First-principles data

When LiBiO2 (Ibam) is calculated with r²SCANh, the cell volume per atom is 14.6 Å3/atom. In experiments on it, the volume is 14.51 Å³/atom (diffraction).
When K2InCl3 (Cmmm) is calculated with r²SCAN+rVV10, the cell volume per atom is 26.4 Å3/atom.
We ran r2SCAN on AgAlAsCl7 (P63mc, No. 186) and found that its cell volume per atom is 29.7 Å3/atom.
When BBe3V2 (P63/mmc, No. 194) is calculated with r2SCAN, the cell volume per atom is 8.9 Å3/atom.